Computed values

- triclinic NbTa5C2N (P1, triclinic): r2SCAN volume 13.6 Å³ per atom
- monoclinic Sn4Ni3 (C2/m, monoclinic): PBEsol volume 17.5 Å³ per atom [measured: volume = 17.86 Å³/atom (diffraction)]
- trigonal ZnCdSSe (P3m1, trigonal): PBE volume 24.6 Å³ per atom
- rhombohedral Zn17Lu2 (R-3m, rhombohedral): r2SCAN volume 15.1 Å³ per atom [measured: volume = 15.85 Å³/atom (diffraction)]
- face-centered cubic Pd: PBEsol volume 14.5 Å³ per atom [measured: volume = 14.71 Å³/atom (diffraction)]
- hexagonal LaCl3: PET-OMAD-S (machine-learned potential) volume 27.3 Å³ per atom
- monoclinic Sn2ZrHfSe8 (C2/m, monoclinic): PBE volume 27.6 Å³ per atom
- rhombohedral BiSbTe2Se (R3m, rhombohedral): PET-MAD-S 1.6+D3(BJ) (machine-learned potential) volume 31.7 Å³ per atom